First-principles data

According to PBEsol, MnNiAl2 [P4/mmm] has a volume per atom of 11.9 Å³ per atom.
In the lab, RuAl (Pm-3m) shows a volume of 13.39 Å³/atom (diffraction). According to r2SCAN, B2 RuAl [Pm-3m] has a volume per atom of 13.3 Å³ per atom.
At the SevenNet-0 (machine-learned potential) level, Ni1 W2 [Fm-3m, no. 225] shows a volume per atom of 15.8 Å³ per atom.
According to PET-MAD-S 1.6 (machine-learned potential), Al5N2Sb2As [C2] has a volume per atom of 18.5 Å³ per atom.
According to PBE, ordered Hf0.75Ti0.25O2 [P-4m2, no. 115] has a volume per atom of 11.0 Å³ per atom.
According to PBEsol, Ca1 O4 Ru1 Sr1 [I4mm, no. 107] has a volume per atom of 12.8 Å³ per atom.
According to vdW-DF-C09, Pb1 Se5 Sn4 [I4/mmm, no. 139] (under uniaxial strain of +0.75% in the [100] direction) has a volume per atom of 27.7 Å³ per atom.
According to PBE, Cd2Zn6SeS5Te2 [Cmm2] has a volume per atom of 24.2 Å³ per atom.
At the MACE-MPA-0 (machine-learned potential) level, CsCrP2Se7 [C2] (+0.5% uniaxial strain along [100]) shows a volume per atom of 31.3 Å³ per atom.
Experimentally, unstrained AlAs (F-43m) has a volume of 22.67 Å³/atom (diffraction). At the PBEsol level, WZ AlAs (under biaxial strain of -1.5% in the (0001) plane) shows a volume per atom of 22.4 Å³ per atom.
At the PBEsol level, AgBiSeTe [R3m] (-2.4% biaxial strain in the (11-20) plane) shows a volume per atom of 31.0 Å³ per atom.
At the PBEsol level, Cr1 N6 Ti3 W2 [P-6, no. 174] shows a volume per atom of 10.0 Å³ per atom.
At the PET-MAD-S 1.6 (machine-learned potential) level, Al6 Ni3 Pt1 Rh2 [Pmm2, no. 25] (under biaxial strain of +3% in the (100) plane) shows a volume per atom of 13.2 Å³ per atom.
At the PET-OMat-S (machine-learned potential) level, Sn2PbSi5 [Cmm2] (+1% biaxial strain in the (001) plane) shows a volume per atom of 26.5 Å³ per atom.
At the PBE level, ordered PtGe0.5Si0.5 [Pmn2_1, no. 31] (under biaxial strain of +1% in the (010) plane) shows a volume per atom of 16.3 Å³ per atom.
Experimentally, unstrained BN (F-43m) has a volume of 5.91 Å³/atom (diffraction). According to PBEsol, w-BN [P63mc] (+0.5% biaxial strain in the (10-10) plane) has a volume per atom of 5.9 Å³ per atom.